Simulation summary

| Crystal | Symmetry | Case | Functional | Remark | Result | measured |
|---|---|---|---|---|---|---|
| Au1 Ga1 Zr2 | #139 | - | HSE12 | - | density of electronic states g(E) within roughly 0.2 eV on either side of the Fermi level 0.611 states/eV per atom; Fermi velocity averaged over the Fermi surface 4.835 10⁵ m/s | - |
| YSbO4 | I41/amd | - | MACE-MPA-0 (machine-learned potential) | - | stiffness matrix element C44 45.65 GPa; Voigt-Reuss-Hill Poisson ratio ν_VRH 0.324; polycrystalline longitudinal sound velocity 5.980 km/s; transverse elastic wave velocity in the polycrystal 3.051 km/s; Debye temperature from elastic constants 411.1 K | - |
| Cd4 Co1 | #87 | +2.25% isotropic strain within the (001) plane | HSE | - | computed band gap 0.00 eV | - |
| MgAsSe3 | R-3 | - | mBEEF | - | hole effective mass mh* harmonically averaged over directions 1.021 mₑ | - |
| ordered W0.75Mo0.25 | #40 | - | rMS-RPBEl | doubtful | density of electronic states g(E) within roughly 0.2 eV on either side of the Fermi level 0.347 states/eV per atom | - |
| ordered Mg0.5Zn0.5O | #141 | fixed MgNiO2 cell | r²SCAN | without LO-TO splitting | ω_max(Γ) 546 1/cm | - |
| ZrPtGa2 | Cmcm | - | MACE-MPA-0 (machine-learned potential) | - | average volume per atom 17.1 A^3/atom | - |
| Mg1 Mo1 Se4 | #15 | +3% isotropic strain within the (010) plane | LDA | - | density of electronic states g(E) within roughly 0.4 eV on either side of the Fermi level 0.322 states/eV per atom; elastic strain energy 9.660 meV per atom; mean biaxial stress (tension positive) 2.179 GPa | - |
| Rh2 Zn7 | #162 | - | GGA-PBEsol | - | resistivity ρ at 300 K 22.6 μΩ cm | - |
| Nb1 S4 Sc1 | #13 | - | HSE | - | computed band gap 0.92 eV | - |
| Hf1 O6 Sc2 Sr1 | #164 | - | LDA | without LO-TO splitting | ω_max(Γ) 814 1/cm | - |
| C1 Ge2 | #44 | - | PET-OMAD-S (machine-learned potential) | - | average volume per atom 14.8 A^3/atom | - |
| Cl6 Ge2 Sr1 | #12 | - | rVV10 | - | maximum zone-centre vibrational frequency of the computational cell 230.3 1/cm | - |
| Ag1 Cu1 Hf1 | #107 | - | PET-OMat-S (machine-learned potential) | - | formation energy -0.05 eV/atom | - |
| K2NiF4-type strontium orthotitanate | - | - | r²SCAN | - | average volume per atom 13.6 A^3/atom | volume 13.58 Å³/atom (diffraction) |
| Ag2 Fr1 Rb1 Te2 | #164 | - | GGA-PBEsol | - | average volume per atom 35.2 A^3/atom | - |
| CaGa2Se4 | I422 | - | optB88-vdW | - | formation energy -1.05 eV/atom | - |
| Ca1 Mg7 Se8 | #216 | - | HSE | - | computed band gap 3.57 eV | - |
| Ag2 S3 Si1 | #15 | - | PET-OMat-S (machine-learned potential) | - | bulk elastic modulus 50 GPa | - |
| MgTe | F-43m | - | r²SCAN | without LO-TO splitting | ω_max(Γ) 238 1/cm | MgTe (phase not stated): zone-centre TO phonon 235 cm⁻¹ (300 K, Raman spectroscopy) |
| Ti2Mn2Ru | R-3m | - | MACE-MPA-0 (machine-learned potential) | doubtful: it relaxed to a cell whose proportions differ from the given one's by over 8%; without LO-TO splitting | ω_max(Γ) 306 1/cm | - |
| Ag1 Pt1 W1 | #129 | +1.2% isotropic strain within the (001) plane | r²SCAN | without LO-TO splitting | ω_max(Γ) 215 1/cm | - |
| Ba1 Fe1 La1 O4 | #107 | - | MGGAC | - | density of electronic states g(E) within roughly 0.2 eV on either side of the Fermi level 0.096 states/eV per atom; spin polarization P close to the Fermi level -45.14 %; maximum atom-resolved spin moment 4.059 Bohr magnetons | - |
| MgLa2Y | I-4m2 | - | mBEEF | - | Fermi velocity averaged over the Fermi surface 2.540 10⁵ m/s | - |